Simulation summary

* GdIrSi3 (I4mm, #107): DFT (r2SCAN) (remark: without LO-TO splitting) top optical phonon 416 cm-1
* AgF2H (P6_3/mmc, #194), under +1.5% shear between [1-100] and [0001]: hybrid DFT (HSE06) theoretical band gap 3.6 eV
* CsHO (Cmc2_1, #36): DFT (LDA) volume 16 Å³/atom
* Ag2ZnSiO4 (Pc, #7), -0.5% [001] uniaxial strain: DFT (r2SCAN) (remark: without LO-TO splitting) top optical phonon 931 cm-1
* Rb2AuCuSe2 (C2/m, #12), at the lattice parameters of Rb2AuCuTe2: hybrid DFT (HSE06) theoretical band gap 2.2 eV
* NaAlI4 (sodium tetraiodoaluminate) (I-4, #82): vdW-DF-cx theoretical band gap 3.7 eV
* AlTe (aluminum monotelluride) (Fm-3m, #225), +1.5% [001] uniaxial strain: SCAN volume 25 Å³/atom
* AuCu2Zn (I4/mmm): optB88-vdW density of states within about 0.2 eV of the Fermi level 0.287 states/eV per atom, mean Fermi velocity 11.82 10⁵ m/s
* α-strontium metasilicate (C2/c, #15): hybrid DFT (HSE06) (remark: without LO-TO splitting) top optical phonon 1156 cm-1
* AgGaSe2 (R-3m): r2SCAN+D3(BJ) volume 20 Å³/atom; vs lab value: AgGaSe2 (I-42d): volume 24.26 Å³/atom (diffraction)
* c-zirconium(IV) nitride (I-43d, #220), (110) in-plane biaxial strain of +0.5%: DFT-PBEsol volume 11 Å³/atom; vs lab value: unstrained Zr3N4 (I-43d): volume 10.94 Å³/atom (diffraction)
* MgScPt2Ga2 (P-3m1, #164): PET-MAD-S 1.6 (machine-learned potential) (remark: without LO-TO splitting) top optical phonon 311 cm-1
* KTaN2 (I-42d): PET-MAD-S 1.6+D3(BJ) (machine-learned potential) energy of formation -1.2 eV/atom
* SrAlInSnO6 (R3, #146): DFT-PBEsol energy of formation -2.3 eV/atom
* Mg3CdHg2S6 (C2/m, #12): hybrid DFT (HSE06) volume 24 Å³/atom
* Cs2InSb (Amm2): revTPSS energy of formation -0.3 eV/atom